Calculated properties

| compound | space group | case | functional | result | expt. |
|---|---|---|---|---|---|
| YLuCu₄O₈ | I4̄, no. 82 | - | r2SCAN | lattice parameter a 5.607 Å; unit-cell edge length c 9.540 Å; ρ_calc 7.153 g/cm3; ⟨d_NN⟩ 1.944 Å | - |
| Cu₂HgSnSe₂S₂ | Fmm2, no. 42 | - | r2SCAN | lattice parameter a 8.087 Å; unit-cell edge length b 8.098 Å; unit-cell edge length c 11.23 Å; ρ_calc 6.039 g/cm3; ⟨d_NN⟩ 2.391 Å; shortest Cu–X distance (X in the first shell) 2.298 Å | - |
| dimagnesium silicate (Mg₂SiO₄) | P3̄m1, no. 164 | uniaxial [11̄00] strain of -2.25% | r2SCAN | lattice parameter a 5.840 Å; unit-cell edge length c 4.786 Å; ρ_calc 3.255 g/cm3; ⟨d_NN⟩ 1.760 Å; shortest O–X distance (X in the first shell) 1.615 Å; longest O bond length in the first coordination shell 1.655 Å | unstrained Mg2SiO4 (phase not stated): density 3.21 g/cm³ (orthorhombic) |
| TiMo₂TaSi₄ | Pmm2, no. 25 | -1.2% (100) biaxial strain | r2SCAN | lattice parameter a 3.158 Å; unit-cell edge length b 7.863 Å; unit-cell edge length c 4.727 Å; ρ_calc 7.540 g/cm3; ⟨d_NN⟩ 2.581 Å; shortest Si–X distance (X in the first shell) 2.558 Å | - |
| TiZrVTe₆ | Cm, no. 8 | +0.8% (001) biaxial strain | r2SCAN+rVV10 | lattice parameter a 14.98 Å; unit-cell edge length b 3.844 Å; unit-cell edge length c 9.423 Å; ρ_calc 6.194 g/cm3; ⟨d_NN⟩ 2.780 Å; shortest Zr–X distance (X in the first shell) 2.845 Å | - |
| Y₆Ru₄ZnCd | P4/mmm, no. 123 | - | r2SCAN | lattice parameter a 3.432 Å; unit-cell edge length c 43.18 Å; ρ_calc 7.283 g/cm3; ⟨d_NN⟩ 2.967 Å; shortest Ru–X distance (X in the first shell) 2.898 Å; longest Ru bond length in the first coordination shell 2.991 Å | - |
| Fe5GaIn2 | P4/mmm | at 15 GPa | r2SCAN | lattice parameter a 6.131 Å; unit-cell edge length c 5.586 Å; ρ_calc 9.152 g/cm3; ⟨d_NN⟩ 2.525 Å; shortest Fe–X distance (X in the first shell) 2.470 Å; longest Fe bond length in the first coordination shell 3.065 Å | - |
| ordered Sn₀.₄₃₇₅Ge₀.₄₃₇₅Si₀.₁₂₅ | P3m1, no. 156 | - | r2SCAN | lattice parameter a 4.266 Å; unit-cell edge length c 28.02 Å; ρ_calc 5.249 g/cm3; ⟨d_NN⟩ 2.550 Å | - |
| Au₂Ag₄Sn₃ | P1̄, no. 2 | - | PBEsol | lattice parameter a 4.966 Å; unit-cell edge length b 4.978 Å; unit-cell edge length c 8.448 Å; ρ_calc 11.08 g/cm3; ⟨d_NN⟩ 2.841 Å | - |
| Eu₂AgAuAs₂ | P6̄m2, no. 187 | uniaxial [11̄00] strain of +2% | PBEsol | lattice parameter a 4.501 Å; unit-cell edge length c 7.786 Å; ρ_calc 9.344 g/cm3; ⟨d_NN⟩ 2.786 Å; shortest Eu–X distance (X in the first shell) 3.208 Å; longest Eu bond length in the first coordination shell 3.283 Å | - |
| Mo₆Co | R3̄m, no. 166 | at 1.5 GPa | PBEsol | lattice parameter a 4.365 Å; unit-cell edge length c 18.65 Å; ρ_calc 10.28 g/cm3; ⟨d_NN⟩ 2.621 Å; average Mo-site bond length (8 nearest neighbors) 2.670 Å | - |
| HgF | I4/mmm | at 0.5 GPa | HSE06+D3 | lattice parameter a 3.714 Å; ρ_calc 9.646 g/cm3; volume change -1.665 % | HgF (I4/mmm) at ambient pressure: density 8.73 g/cm³ (288 K); HgF (calomel type (D3_1), I4/mmm) at ambient pressure: a = 3.66, c = 10.9 Å |
| Hf₂FeCo₆ | C2/m, no. 12 | +2% (010) biaxial strain | PBEsol | lattice parameter a 4.727 Å; unit-cell edge length b 7.885 Å; unit-cell edge length c 6.306 Å; ρ_calc 11.27 g/cm3; ⟨d_NN⟩ 2.424 Å; shortest Fe–X distance (X in the first shell) 2.298 Å | - |
| Sr₂Au₃ZnGa₄ | P4̄m2, no. 115 | - | PBEsol | lattice parameter a 4.419 Å; unit-cell edge length c 10.56 Å; ρ_calc 8.941 g/cm3; ⟨d_NN⟩ 2.733 Å | - |
| TiAl2 | Cmmm | +0.75% biaxial strain in the (100) plane | r2SCAN | lattice parameter a 3.895 Å; unit-cell edge length b 12.17 Å; unit-cell edge length c 4.020 Å; ρ_calc 3.550 g/cm3; ⟨d_NN⟩ 2.726 Å; shortest Al–X distance (X in the first shell) 2.710 Å | TiAl2 (Cmmm): a = 3.959, b = 12.094, c = 4.032 Å (diffraction, on the paper's own axes); unstrained TiAl2 (I41/amd): density 3.512 g/cm³ (X-ray density) |
| C₂N₂Te₃ | Pnma, no. 62 | - | r2SCAN+D3(BJ) | lattice parameter a 10.20 Å; unit-cell edge length b 14.66 Å; unit-cell edge length c 4.784 Å; ρ_calc 4.037 g/cm3; ⟨d_NN⟩ 1.643 Å; shortest Te–X distance (X in the first shell) 2.059 Å | - |
| Hf₃Ta₃Si₄ | Amm2, no. 38 | uniaxial [100] strain of -2% | r2SCAN | lattice parameter a 3.568 Å; unit-cell edge length b 9.646 Å; unit-cell edge length c 9.594 Å; ρ_calc 11.97 g/cm3; ⟨d_NN⟩ 2.550 Å; shortest Ta–X distance (X in the first shell) 2.603 Å | - |
| In₃Al₂P₂Sb₃ | R3m, no. 160 | uniaxial [11̄00] strain of -1.2% | r2SCAN | lattice parameter a 4.312 Å; unit-cell edge length c 53.27 Å; ρ_calc 4.757 g/cm3; ⟨d_NN⟩ 2.582 Å; shortest Al–X distance (X in the first shell) 2.361 Å; longest Al bond length in the first coordination shell 2.663 Å | - |
| Ti₃Fe₂Pd | P4/mmm, no. 123 | +1% (001) biaxial strain | r2SCAN | lattice parameter a 2.920 Å; unit-cell edge length c 9.708 Å; ρ_calc 7.255 g/cm3; ⟨d_NN⟩ 2.584 Å; shortest Pd–X distance (X in the first shell) 2.790 Å; longest Pd bond length in the first coordination shell 2.920 Å | - |
| alpha-zinc pyrovanadate | C2/c, no. 15 | - | r2SCAN | lattice parameter a 7.459 Å; unit-cell edge length b 8.285 Å; unit-cell edge length c 10.12 Å; ρ_calc 3.938 g/cm3; ⟨d_NN⟩ 1.746 Å; ∠(a, c) of the conventional cell 111.6 ° | a = 7.428, b = 8.329, c = 10.089 Å (alpha, monoclinic, 300 K, powder XRD, on the paper's own axes) |
| RbCuInF₆ | P312, no. 149 | - | r2SCAN | lattice parameter a 5.503 Å; unit-cell edge length c 6.028 Å; ρ_calc 3.969 g/cm3; ⟨d_NN⟩ 2.124 Å | - |
| Ba₃Ag₂Sb₄ | C2/m, no. 12 | - | r2SCAN | lattice parameter a 12.75 Å; unit-cell edge length b 5.013 Å; unit-cell edge length c 9.637 Å; ρ_calc 6.140 g/cm3; ⟨d_NN⟩ 3.033 Å; ∠(a, c) of the conventional cell 101.9 ° | - |
| Hf₈Zn | I4/mmm, no. 139 | - | r2SCAN | lattice parameter a 9.419 Å; unit-cell edge length c 4.319 Å; ρ_calc 12.94 g/cm3; ⟨d_NN⟩ 3.094 Å; shortest Zn–X distance (X in the first shell) 3.091 Å; longest Zn bond length in the first coordination shell 3.140 Å | - |
| VMo₃ | Fm3̄m, no. 225 | at 2.5 GPa | r2SCAN | lattice parameter a 6.202 Å; ρ_calc 9.432 g/cm3; ⟨d_NN⟩ 2.686 Å; shortest Mo–X distance (X in the first shell) 2.686 Å; longest Mo bond length in the first coordination shell 2.686 Å; volume change -0.952 % | - |
| tin(II) selenide (SnSe) | P2₁/m, no. 11 | - | rVV10 | lattice parameter a 4.392 Å; unit-cell edge length b 4.315 Å; unit-cell edge length c 6.266 Å; ρ_calc 5.777 g/cm3; ⟨d_NN⟩ 2.798 Å; ∠(a, c) of the conventional cell 106.9 ° | SnSe (orthorhombic distorted rock salt, Pnma): density 6.18 g/cm³ (300 K) |
| iron disilicide (FeSi₂) | Cmce, no. 64 | at 6 GPa | HSE06 | lattice parameter a 9.673 Å; unit-cell edge length b 7.592 Å; unit-cell edge length c 7.657 Å; ρ_calc 5.292 g/cm3; ⟨d_NN⟩ 2.277 Å; shortest Fe–X distance (X in the first shell) 2.274 Å | FeSi2 (Cmce): a = 9.863, b = 7.791, c = 7.833 Å (diffraction, on the paper's own axes); FeSi2 (Cmce) at ambient pressure: density 4.94 g/cm³ (298 K, X-ray density) |
| ordered Tl₂Se₂.₅Te₀.₅ | I4/m, no. 87 | - | r2SCAN | lattice parameter a 9.740 Å; unit-cell edge length c 5.935 Å; ρ_calc 7.905 g/cm3; ⟨d_NN⟩ 2.914 Å; shortest Tl–X distance (X in the first shell) 2.978 Å; longest Tl bond length in the first coordination shell 3.234 Å | - |
| CuTiNS | R3̄m, no. 166 | at 8 GPa | r2SCAN | lattice parameter a 3.447 Å; unit-cell edge length c 28.37 Å; ρ_calc 5.375 g/cm3; ⟨d_NN⟩ 2.117 Å; shortest Ti–X distance (X in the first shell) 1.979 Å; longest Ti bond length in the first coordination shell 2.019 Å | - |
| zinc metasilicate (ZnSiO₃) | Ibam, no. 72 | uniaxial [001] strain of -2% | r2SCAN | lattice parameter a 9.390 Å; unit-cell edge length b 11.06 Å; unit-cell edge length c 5.366 Å; ρ_calc 3.374 g/cm3; ⟨d_NN⟩ 1.680 Å; shortest Si–X distance (X in the first shell) 1.617 Å | unstrained ZnSiO3 (amorphous): density 3.86 g/cm³ (glass) |
| Hf3Zr3GeSi2 | P-62m | +0.5% biaxial strain in the (11-20) plane | r2SCAN | lattice parameter a 7.402 Å; unit-cell edge length c 3.752 Å; ρ_calc 8.788 g/cm3; ⟨d_NN⟩ 2.782 Å; shortest Si–X distance (X in the first shell) 2.764 Å; longest Si bond length in the first coordination shell 2.933 Å | - |
| KNaPH | P3m1, no. 156 | uniaxial [112̄0] strain of +1.5% | HSE06 | lattice parameter a 4.972 Å; unit-cell edge length c 4.332 Å; ρ_calc 1.667 g/cm3; ⟨d_NN⟩ 2.176 Å; shortest Na–X distance (X in the first shell) 2.870 Å; longest Na bond length in the first coordination shell 2.893 Å | - |
| Ba2ZnF6 | I4/mmm | -2% biaxial strain in the (110) plane | HSE06 | lattice parameter a 4.141 Å; unit-cell edge length c 15.88 Å; ρ_calc 5.540 g/cm3; ⟨d_NN⟩ 2.260 Å; shortest Zn–X distance (X in the first shell) 1.943 Å; longest Zn bond length in the first coordination shell 2.071 Å | - |